Within DFT-r2SCAN, GaMn2Ni in P4/nmm, no. 129 is found to have a net magnetic moment μ of 0.25 Bohr magnetons per atom.
Within DFT-r2SCAN, Ca2RuO5 in P21/c is found to have a computed energy gap of 1.26 eV.
Within DFT-r2SCAN, CrIrNi2 in P42/mmc, no. 131 is found to have a net magnetic moment μ of 0.35 Bohr magnetons per atom.
B8Mo3Ti in P21/m, no. 11 was studied in DFT-r2SCAN, where its shear modulus equals 227 GPa and its Young's modulus E equals 544 GPa.
Within HSE06 with spin-orbit coupling, AcS2Tl in P4/mmm, no. 123 is found to have a computed energy gap of 0.49 eV.
Within HSE06 with spin-orbit coupling, InSn3Sb in C2/m is found to have an E_inv (HSE06, negative for inverted bands) of -0.57 eV.
Within DFT-r2SCAN, Cu3Ru2 in P2/m, no. 10 is found to have a ρ_calc of 10.56 g cm⁻³, an energy above the convex hull of competing phases of 28 meV atom⁻¹, a cohesive energy Ec of 4.83 eV/atom and a density of states at the Fermi energy of 0.51 per eV per atom.
Mo2SiO5 in R-3c was studied in DFT-r2SCAN, where its computed energy gap equals 0.13 eV.
H4La4O14Tc3 in C2, no. 5 was studied in DFT-HSE06, where its computed Eg (direct) equals 2.83 eV.
Within r2SCAN+U, CeCl3K in Pnma, no. 62 is found to have an energy of the lowest non-altermagnetic order relative to the lowest altermagnetic order of -1.7 meV per magnetic atom.
Within DFT-HSE06, Nb2O6Zr in P42/mnm, no. 136 is found to have a HSE06 Young's modulus of 260 GPa, a modulus of rigidity from HSE06 of 99 GPa and a B0 of 238 GPa.
Within DFT-r2SCAN, MgNi3P2 in Amm2 is found to have a ρ_calc of 5.49 g cm⁻³, an energy above the convex hull of competing phases of 49 meV atom⁻¹, a cohesive energy Ec of 4.30 eV/atom and a density of states at the Fermi energy of 0.55 per eV per atom.
O7RuY2 in P21, no. 4 was studied in r2SCAN+rVV10, where its net magnetic moment μ equals 0.00 Bohr magnetons per atom.
Within DFT-r2SCAN, Ga2MgO6Ti in Pna21, no. 33 is found to have a V/N of 10.3 Å³/atom.
Within DFT-r2SCAN, CoFe3 in R-3m, no. 166 is found to have a net magnetic moment μ of 2.45 Bohr magnetons per atom. As measured, CoFe3 (phase not stated) has a saturation moment per atom of 2.5 μB (approximate peak value of Fe-Co alloys near this composition).
Within DFT-r2SCAN, TaPt2B in P21/m is found to have a net magnetic moment μ of 0.00 Bohr magnetons per atom.
bixbyite In2O3 in Ia-3 (no spin) was studied in r2SCAN+rVV10, where its V/N equals 13.0 Å³/atom. When In2O3 (Ia-3) is measured, the volume is 12.94 Å³/atom (diffraction).
Cr2InSi in P-1, no. 2 was studied in DFT-r2SCAN, where its ρ_calc equals 6.37 g cm⁻³, its energy above the convex hull of competing phases equals 50 meV atom⁻¹, its cohesive energy Ec equals 3.61 eV/atom and its density of states at the Fermi energy equals 0.45 per eV per atom.
Within DFT-r2SCAN, TcNiSi2 in P21 is found to have a ρ_calc of 7.16 g cm⁻³, an energy above the convex hull of competing phases of 75 meV atom⁻¹, a cohesive energy Ec of 5.54 eV/atom and a density of states at the Fermi energy of 0.41 per eV per atom.
Within DFT-r2SCAN, the (103) surface of AuBiCs2 in P42/m, no. 84 (remark: may be polar) is found to have an E_surf of 0.24 J/m².
Within r2SCAN+rVV10, Cd4CuNi3Zn4 in Pm, no. 6 is found to have a V/N of 14.3 Å³/atom.
CaNi2O6Ti in Pnma, no. 62 was studied in the learned potential PET-OMATPES, at its own relaxed structure and not DFT's, where its volume V after geometry optimisation with a machine-learned force field equals 10.40 Å³/atom, its formation energy from a machine learning potential at its own optimized geometries equals -2.182 eV/atom and its MLIP energy above competing phases (MLIP-relaxed structures) equals 53 meV atom⁻¹.
Al3Si4Sb3 in P1 was studied in r2SCAN+rVV10, where its net magnetic moment μ equals 0.00 Bohr magnetons per atom.
Within DFT-r2SCAN, the (0001) surface of AlPtY in P-6m2, no. 187 is found to have an E_surf of 1.29 J/m².